DFT results

Calculations on m-hafnia with GGA-PBEsol yield a volume of 11 Å3/atom. When it is measured, the volume is 11.53 Å³/atom (diffraction).
Calculations on ordered Sn₀.₅Ge₀.₅ [No. 44] with LDA (remark: doubtful) yield an electronic DOS in a window of about ±0.2 eV centered on the Fermi energy of 0.122 states/eV per atom.
With GGA-PBEsol, we obtain for AgBPb [No. 194] a theoretical density of 9.633 g cm⁻³, a ⟨d_NN⟩ of 2.556 angstrom, an a-axis length of 3.974 angstrom, a c-axis lattice parameter of 8.214 angstrom and a mean bond length between the Pb site and its 3 nearest neighbours of 2.294 angstrom.
Calculations on SiC (silicon carbide) [No. 119] ((001) biaxial strain, ε = +1%) with PET-OMAD-S (machine-learned potential) yield a strain energy per atom of 1.376 meV atom⁻¹ and a mean in-plane normal stress in the tension-positive convention of 1.993 GPa.